We ran DFT-PBE on trigonal W4SSe7 (P3m1, no. 156) (-1.2% equibiaxial strain in (0001)) and found that its computed smallest direct gap is 1.271 eV.
We ran DFT (LDA) on trigonal VTaN2 (P-3m1, no. 164) (remark: without LO-TO splitting) and found that its highest phonon wavenumber at q = 0 (without LO–TO splitting) is 611 cm-1.
When trigonal CdZnSSe (P3m1, no. 156) (+2% biaxial (0001) strain at constant perpendicular cell length) is calculated with DFT-PBE (remark: without LO-TO splitting), the highest phonon wavenumber at q = 0 (without LO–TO splitting) is 267 cm-1.
We ran r2SCAN+rVV10 on cubic GdAlO3 and found that its largest local magnetic moment (spin contribution) is 6.753 Bohr magnetons. In the lab, GdAlO3 (Pnma) shows an ordered moment of 6.1 μB (for Gd, below 0.83 of the Néel temperature, neutron diffraction).
When CuAuRe2O8 (I-4) is calculated with PW91 (remark: doubtful), the directionally averaged hole effective mass (harmonic mean) is 3.061 m_e.
We ran HSE06@PBE on rhombohedral Ga3AlO6 (R3, no. 146) (+1.6% biaxial (0001) strain at constant perpendicular cell length) and found that its computed smallest direct gap is 4.877 eV. Experimentally, Al0.5Ga1.5O3 (alloy, monoclinic beta, C2/m) has a band gap of 5.15 eV (film, XPS energy loss onset).
When orthorhombic Li2PdO2 (Immm, no. 71) (ε_[010] = -1.5%, uniaxial) is calculated with DFT-PBEsol, the εs is 12.
When α-LiFeO2-type LiInO2 ([001] axis strained by +2%, remaining dimensions unchanged) is calculated with DFT-PBE, the strain energy is 1.203 meV atom⁻¹ and the σ_uniaxial (tensile > 0) is 1.581 GPa.
We ran DFT-PBE on HfTi3O8 (C222) (-2% biaxial strain in the (001) plane) and found that its computed Eg is 2.3 eV.
We ran PET-OMat-S (machine-learned potential) on tetragonal Sr2GaVN4 (P4mm, no. 99) and found that its V/N is 14 Å³/atom.
We ran DFT-HSE06 on orthorhombic Cs2AgInBr3Cl3 (Cmmm, no. 65) (remark: doubtful: it includes the strain energy of another functional's geometry) and found that its relative energy E_rel (reference: Fmm2 ordering) is 39.75 meV atom⁻¹.
We ran mBJ on t-HfO2 (remark: doubtful) and found that its directionally averaged hole effective mass (harmonic mean) is 1.488 m_e.
When a nanosheet of CrPS4 is calculated with PBE+U, the EA is 4.6 eV.
When tetragonal SrAl2ZrO6 (P4/mmm, no. 123) (P = 6 GPa) is calculated with PET-MAD-S 1.6+D3(BJ) (machine-learned potential), the V/N is 10 Å³/atom.
We ran DFT (LDA) on SnSi2CGe2 (P3m1) (remark: without LO-TO splitting) and found that its highest phonon wavenumber at q = 0 (without LO–TO splitting) is 738 cm-1.
When monoclinic GeSiO4 (Cc, no. 9) (+2% biaxial (100) strain at constant perpendicular cell length) is calculated with revTPSS, the electron effective mass is 0.56 m_e.
When tetragonal CoGa2 (P4/mmm, no. 123) (keeping the AgGa2 lattice) is calculated with WC, the magnetization M is 0.1 μ_B/atom.
When fluorite-type ErH2 is calculated with WC (remark: doubtful: the run may have ended in a false, metastable or unconverged electronic or spin state), the D(E) averaged from about 0.2 eV below to about 0.2 eV above EF is 5.273 states/eV per atom, the ⟨vF⟩ is 0.351 10⁵ m/s, the degree of spin polarisation around EF is -95.61 % and the largest local magnetic moment (spin contribution) is 2.494 Bohr magnetons. In experiments on it, the ordered moment is 2.75 μB (powder, for Er, 166Er Mössbauer hyperfine field).
When trigonal ScCu2InO4 (P-3m1, no. 164) is calculated with SevenNet-l3i5+D3(BJ) (machine-learned potential), the enthalpy of formation is -1.8 eV per atom.
We ran MACE-MPA-0 (machine-learned potential) on monoclinic CoRu2NiSi4 (Pm, no. 6) and found that its incompressibility is 182 GPa.
When monoclinic NiP2 (C2/c) (+1.6% biaxial strain in the (100) plane, other dimensions held) is calculated with MACE-MPA-0+D3(BJ) (machine-learned potential), the strain energy is 10.17 meV atom⁻¹ and the mean biaxial stress (tension positive) is 6.877 GPa.
We ran DFT-PBE on MgGd2Ge2 (P4/mbm) (+1.5% uniaxial strain along [001]) and found that its D(E) averaged from about 0.2 eV below to about 0.2 eV above EF is 0.356 states/eV per atom, its degree of spin polarisation around EF is -6.28 %, its largest local magnetic moment (spin contribution) is 6.813 Bohr magnetons, its strain energy is 1.539 meV atom⁻¹ and its σ_uniaxial (tensile > 0) is 1.399 GPa.
We ran SevenNet-l3i5 (machine-learned potential) on rhombohedral Ni3Au (R-3m, no. 166) and found that its C44 is 53.36 GPa, its Poisson's ratio from the Hill-averaged bulk and shear moduli is 0.356, its polycrystalline longitudinal elastic wave velocity vl is 4.549 km/s, its vt (polycrystal) is 2.151 km/s and its θD from elastic constants is 305.2 K.
When NiTa2O6 (P-1) (+1% biaxial strain in the (001) plane) is calculated with PET-OMat-S (machine-learned potential), the V/N is 13 Å³/atom. Experiment gives unstrained NiTa2O6 (P42/mnm) a volume of 11.33 Å³/atom (diffraction).